At the PET-OMAD-S (machine-learned potential) level, rhombohedral ordered Sc$_{0.5}$In$_{0.5}$N [R$\bar{3}$m, #166] shows a shear modulus (Hill average) of 102.8 GPa, a Young's modulus (Hill average) of 258.7 GPa, an elastic constant C11 of 353.4 GPa, an elastic constant C12 of 110.0 GPa, an elastic constant C13 of 87.66 GPa and an elastic constant C33 of 328.9 GPa.
According to SevenNet-0+D3(BJ) (machine-learned potential), trigonal MgCdZn$_{2}$O$_{4}$ [P3m1, #156] (remark: without LO-TO splitting) has a highest zone-center phonon of 589 cm⁻¹.
According to PET-OMat-S (machine-learned potential), Ge3SiC [R3m] (-1% uniaxial strain along [0001]) has an energy relative to the unstrained cell of 1.081 meV/atom and a uniaxial stress, positive in tension of -1.857 GPa.
At the PBEsol level, tetragonal HfO$_{2}$ [P4$_{2}$/nmc, #137] (remark: doubtful) shows a static dielectric constant of 61.4. In experiments on HfO2 (phase not stated), the static permittivity is 21 (approximate value).
At the PET-OMat-S (machine-learned potential) level, rhombohedral In$_{6}$GaPAs$_{6}$ [R3m, #160] shows a shear modulus (Hill average) of 27.00 GPa, a Young's modulus (Hill average) of 68.73 GPa, an elastic constant C11 of 89.83 GPa, an elastic constant C12 of 31.61 GPa, an elastic constant C13 of 27.31 GPa and an elastic constant C33 of 101.6 GPa.
According to GLLB-SC, SnGeSe2 [Pmc21] has an electron effective mass of 0.27 electron masses.
At the r²SCAN level, Rb4CdMn3F12 [Cmmm] shows a magnetic moment of 0.25 μB per atom.
At the PBE level, orthorhombic FeCo$_{2}$NiB$_{2}$ [Fmm2, #42] (-3% biaxial strain parallel to (100), zero out-of-plane strain) shows a density of states within about 0.2 eV of the Fermi level of 0.923 states/eV per atom, a spin polarisation near the Fermi level of -45.99 % and a largest spin moment on one atom of 1.647 μB.
At the TPSS level, cubic GeO$_{2}$ [Fm$\bar{3}$m, #225] shows a density of states within about 0.2 eV of the Fermi level of 0.017 states/eV per atom.
According to HSE06@PBE, trigonal ordered In$_{0.25}$Ga$_{0.75}$S [P3m1, #156] (biaxial ε$_{∥}$ = +1%, (0001) plane) has a calculated band gap of 1.98 eV.
At the PBEsol level, MgCrO4 [Cmcm] (-1% uniaxial strain along [001]) shows a hole mass (harmonic mean over directions) of 2.018 m_e, an energy relative to the unstrained cell of 0.431 meV/atom and a uniaxial stress, positive in tension of -0.845 GPa.
At the EAM (force field) level, L12 MgAg$_{3}$ shows a volume of 18.2 Å³ per atom. Experiment gives MgAg3 (Pm-3m) a volume of 17.34 Å³/atom (diffraction).
At the PBE level, δ-Al3Pd2 [P-3m1] shows a density of states within about 0.2 eV of the Fermi level of 0.239 states/eV per atom.
At the PBE level, orthorhombic Mg$_{2}$Cd [Cmcm, #63] (+2.4% strain applied along the [010] axis) shows a lattice constant a of 3.241 Å, a lattice constant b of 16.36 Å, a lattice constant c of 5.002 Å, a density of 4.033 g/cm³, a mean distance to the nearest neighbour of 3.104 Å and a shortest distance from Mg to its first shell of neighbours of 3.093 Å.
According to AM05, tetragonal NbTi$_{2}$MoN$_{4}$ [P4/mmm, #123] (pressurized to 8 GPa) has a density of states within about 0.2 eV of the Fermi level of 0.514 states/eV per atom.
According to GFN1-xTB (tight binding), trigonal NbMoSe$_{2}$S$_{2}$ [P3m1, #156] (P3m1-ordered, unlike-pair fraction 10%) has a density of states within about 0.4 eV of the Fermi level of 0.504 states/eV per atom and an energy relative to the P3m1 order with 40% unlike pairs of 22.29 meV/atom.